Formula  Symmetry  Case  experiment  Theory  V/N [Å^3/atom]
Mo  Im-3m  at 5 GPa  Mo (Im-3m) at ambient pressure: volume = 15.57 Å³/atom (diffraction)  MACE-MPA-0 (machine-learned potential)  15.4
Ni₂AlFe  P4/mmm  -  -  GGA-PBE  11.8
PbZn₂Ge₂  I4/mmm  -  -  GGA-PBEsol  19.9
MgPbZr₂S₆  Pmm2  -  -  GGA-PBEsol  27.1
GaAl₂P₂As  Imm2  -  -  GGA-PBEsol  21.2
As₂O₃ (arsenic trioxide)  Pccn  -  As2O3 (P21/c): volume = 16.25 Å³/atom (100 K, diffraction)  PET-OMAD-S+D3(BJ) (machine-learned potential)  14.2
rock-salt TiC  Fm-3m  -  volume = 10.13 Å³/atom (diffraction)  GGA-PBEsol  9.9
HfGe2SiO8  P3  -  -  SevenNet-l3i5 (machine-learned potential)  20.0
Ge₂SbAlTe₅  P3m1  ordered P3m1 structure with 20% unlike-atom pairs  -  rev-vdW-DF2  28.4
Fe₂CoNiB₂  Pma2  (001) in-plane biaxial strain of +0.5%  -  PET-OMat-S (machine-learned potential)  8.9
ordered Ge₀.₁₂₅Si₀.₈₇₅  P4̄3m  -  -  GFN1-xTB (tight binding)  22.3
Sn3S2Se  P-3m1  -  -  MACE-MPA-0 (machine-learned potential)  26.0
β-silver aluminate  -  external pressure of 8 GPa  AgAlO2 (Pna21) at ambient pressure: volume = 12.73 Å³/atom (diffraction)  PBE+D3(BJ)  12.0
Nb₂CN  R3̄m  -  -  SevenNet-l3i5 (machine-learned potential)  11.2
NaCrO₂ (sodium chromite)  C2/m  external pressure of 4 GPa  -  GGA-PBEsol  9.7
Fe₄PtNi₃  C2/m  -  -  PET-OMat-S (machine-learned potential)  11.9
ScTaO₄ (scandium tantalate)  Pnc2  -0.8% uniaxial strain parallel to [001]  -  MACE-MPA-0 (machine-learned potential)  11.9
VRh3  Pm-3m  +1.6% uniaxial strain along [001]  unstrained VRh3 (Pm-3m): volume = 13.55 Å³/atom (diffraction)  MACE-MPA-0 (machine-learned potential)  14.0
YScGaN₃  P3m1  +2% uniaxial strain parallel to [112̄0]  -  GGA-PBEsol  11.7
VSn₂  Fddd  -  volume = 20.24 Å³/atom (diffraction)  PET-OMAD-S (machine-learned potential)  19.6
HAuO₂  Pnnm  external pressure of 10 GPa  -  PET-OMat-S (machine-learned potential)  9.6
Nb₂B  P3̄m1  -  -  PET-OMat-S (machine-learned potential)  14.8
CsCl-type ScCu  -  -  volume = 17.26 Å³/atom (diffraction)  PET-OMat-S (machine-learned potential)  17.2
LiMo₂O₄  Fd3̄m  -  -  PET-OMat-S (machine-learned potential)  12.7
TaNbO₅  P2₁/m  -1.2% uniaxial strain parallel to [010]  -  GGA-PBEsol  13.8
Ga₃Al₂Sb₃As₂  R3m  -  -  MACE-MPA-0 (machine-learned potential)  27.2
Co2GeSi  P21  -  -  MACE-MPA-0 (machine-learned potential)  11.5
ordered Nb₀.₅Ta₀.₅Si₂  Pmma  -  -  SevenNet-0 (machine-learned potential)  15.1
Ca₆TiO₈  Fm3̄m  -  -  CHGNet 0.3.0 (machine-learned potential)  14.3
Ce3ZrO8  C2/c  +2.4% biaxial strain in the (010) plane  -  GGA-PBEsol  13.1
ordered Sn₀.₇₅Si₀.₂₅O₂  Immm  (001) in-plane biaxial strain of +2.25%  -  GGA-PBEsol  11.5
Fe5Co4Pd  P4/mmm  +0.5% biaxial strain in the (001) plane  -  PET-OMat-S (machine-learned potential)  12.0